compound; symmetry; method; remark; result; experimental value
TiMoNi6; P-6m2; DFT (PBEsol); -; "electron-phonon resistivity at 300 K along the direction of highest conductivity 20.04 μΩ·cm; ratio of the resistivity along the least conductive direction to that along the most conductive 1.45; resistivity due to phonon scattering at 77 K, calculated with Ziman's formula 2.47 μΩ·cm; temperature coefficient of the phonon-limited resistivity at 300 K 0.38 % per K; Drude relaxation time at 300 K 23.2 fs; plasma frequency (PBEsol) 3.07 eV"; -
Sn₃Sb₂Te₃; P4/mmm, tetragonal; r²SCAN, for the best-conducting or the mean polarisation; -; energy of the first plasmon for the polarisation of highest conductivity or averaged over polarisations 15.23 eV; -
CaMgCd; Amm2; r2SCAN meta-GGA; -; ΔE_f -0.3 eV/atom; -
MoTlO₃; Pm-3m, cubic; r²SCAN, for the best-conducting or the mean polarisation; -; energy of the first plasmon for the polarisation of highest conductivity or averaged over polarisations 1.52 eV; -
AuBaGe; P-6m2, hexagonal; r2SCAN meta-GGA; -; "crystal density 7.97 g/cc; cohesive energy of the solid 3.84 eV/atom; N(E_F) 0.79 per eV per atom"; -
ordered SnSe₀.₅S₁.₅; R-3m, rhombohedral; r²SCAN+rVV10; -; total magnetic moment per atom 0.0 Bohr magnetons per atom; -
K₃YB₂O₆; Pnnm, orthorhombic; r2SCAN meta-GGA; -; total magnetic moment per atom 0.0 Bohr magnetons per atom; -
Ti2Ir; I4/mmm; isotropic Eliashberg theory in PBEsol; -; isotropic Eliashberg T_c 0.0 K; -
ZnCuGe; F-43m, cubic; r2SCAN meta-GGA; -; ΔE_f 0.0 eV/atom; -
LN-type TiZnO₃; -; r2SCAN meta-GGA; -; optical dielectric constant calculated with r2SCAN 5.53; -
rock-salt ThP; -; r²SCAN, for the best-conducting or the mean polarisation; above a zero of ε1 at 1.81 eV that is too damped to count; energy of the first plasmon for the polarisation of highest conductivity or averaged over polarisations 5.68 eV; -
Rb₂P₂S₆; Immm, orthorhombic; HSE06+D3; -; ΔE_f -0.8 eV/atom; -
TlF; Pm-3m, cubic; r2SCAN meta-GGA; -; cell volume per atom 19 Å3/atom; TlF (Pma2): volume = 21.63 Å³/atom (diffraction)
monoclinic NbO(PO4); P21/c; r2SCAN meta-GGA; -; "crystal density 3.39 g/cc; energy above the convex hull of competing phases -39 meV/atom; cohesive energy of the solid 6.13 eV/atom"; -
PtSiSb; P2₁/c, monoclinic; r2SCAN meta-GGA; -; ΔE_f -0.5 eV/atom; -
Al₆Au₂Pt; Immm, orthorhombic; r2SCAN meta-GGA; -; "energy width ΔE of the transparent range above the lowest plasmon resonance 0.00 eV; hyperbolic bandwidth 0.00 eV; C* (CIE L*C*h) 65; lightness in CIE L*a*b* colour space 89; a* -5; yellowness (b*) 65"; -